Task: estimate the HSEsol result for hcp rhenium.
Answer: a-axis lattice constant 2.734 Å and c lattice constant 4.420 Å
As measured, it has a = 2.76, c = 4.458 Å (powder X-ray diffraction).

Task: estimate the PBE0 result for SnF4 (stannic fluoride) (I4/mmm, No. 139).
Answer: calculated bandgap energy 6.5 eV

Q: What does HSEsol give for ThCr2Si2-type LaPd2As2?
A: The V/N is 19 Å³/atom.

Q: What does MACE-MPA-0 (a learned potential that was trained on PBE), at its own relaxed structure and not DFT's give for D024 TiPd3 (P63/mmc, No. 194)?
A: The V/N is 15 Å³/atom.
Experimentally, TiPd3 (Pm-3m) has a volume of 13.94 Å³/atom (diffraction).

Task: estimate the PBE0 result for cadmoselite (cadmium(II) selenide).
Answer: incompressibility 51 GPa
Experiment gives it a bulk modulus of 54 GPa (polycrystal, 298 K).

Q: What does rVV10 give for mullite-type BiMn2O5?
A: The V/N is 12 Å³/atom.
In experiments on BiMn2O5 (Pbam), the volume is 11.59 Å³/atom (diffraction).

Task: estimate the PBE result for K (elemental potassium) (Im-3m, No. 229).
Answer: longitudinal wave velocity vl 2.44 km s⁻¹, vT 1.19 km s⁻¹ and θ_Debye 88.0 K
In the lab, it shows a longitudinal speed of sound of 2.275 km/s (298 K, quasi-isotropic), a transverse speed of sound of 1.12 km/s (cubic, 0 K) and a Debye temperature of 100 K (approximate value).

Task: estimate the vdW-DF2 result for nickelphosphide (trinickel phosphide).
Answer: V/N 12 Å³/atom
Experiment gives Ni3P (I-4) a volume of 10.98 Å³/atom (diffraction).

Q: What does HSE06+D3 give for CuSO4 (Pnma)?
A: The spin contribution to the Cu magnetic moment is 0.80 μ_B.
Measurements on it find an ordered moment of 0.83 μB (for Cu, 4.2 K).

Task: estimate the BLYP result for monoclinic CaSi2O5.
Answer: V/N 11 Å³/atom
In experiments on it, the volume is 10.00 Å³/atom (diffraction).

Task: estimate the PBEsol result for spinel tritin tetranitride (Fd-3m, No. 227).
Answer: V/N 13 Å³/atom

Task: estimate the BEEF-vdW result for chalcopyrite manganese germanium diarsenide (remark: in its own antiferromagnetic order).
Answer: net spin moment 0.0 μB per atom

Q: What does PBEsol give for CsInCl3 (I4/m, No. 87)?
A: The V/N is 31 Å³/atom.

Q: What does PBEsol give for SmBiW2O9 (Pnma, No. 62)?
A: The ΔEf is -2.4 eV/atom.

Q: What does HSEsol give for La2MgTiO6 (P21/c)?
A: The a-axis lattice constant is 5.501 Å, the b-axis length is 5.536 Å, the c lattice constant is 9.524 Å and the β is 125.20 deg.
Experimentally, La2MgTiO6 (P21/c) has a = 5.564 Å (powder XRD, on the paper's own axes).

Q: What does optB86b-vdW give for cubic spinel cadmium dichromium tetraoxide?
A: The a-axis lattice constant is 8.612 Å.
Measurements on it find a = 8.596 Å (spinel).

Q: What does PBEsol give for CuFeSe2 (copper iron diselenide) (P-42m, No. 111)?
A: The V/N is 20 Å³/atom.
Experiment gives CuFeSe2 (P-42c) a volume of 21.12 Å³/atom (diffraction).

Q: What does r²SCAN+D4 give for L12 CoPt3?
A: The incompressibility is 250 GPa.

Q: What does PBEsol give for tetragonal diplatinum silicide?
A: The a-axis lattice constant is 3.932 Å and the c lattice constant is 5.934 Å.
When it is measured, a = 3.93, c = 5.91 Å (tetragonal).

Q: What does PBEsol give for GaV4S8 (F-43m)?
A: The V/N is 17 Å³/atom.
When it is measured, the volume is 17.34 Å³/atom (diffraction).

Task: estimate the MS2 result for W5B21 (P63/m, No. 176).
Answer: ΔEf -0.2 eV/atom

Q: What does HSE06+D3 give for tetragonal AGS?
A: The calculated bandgap energy is 2.4 eV.
Experiment gives it a band gap of 2.73 eV (chalcopyrite, 300 K).

Task: estimate the vdW-DF2 result for CuAs2O4 (P42/mbc) (remark: in its own antiferromagnetic order).
Answer: net spin moment 0.0 μB per atom
Experiment gives it a net moment of 0.15 μB/atom (at 1.85 K, by SQUID magnetometry, on randomly oriented crystals).

Task: estimate the r²SCAN with independent particles and HSE06's gap, at 589 nm result for spinel CdCr2S4 (Fd-3m) (on the r2SCAN structure).
Answer: refractive index n 3.08 and birefringence Δn 0.000
In experiments on it, the refractive index is 2.84 (polycrystal, at 10000 nm, hot-pressed).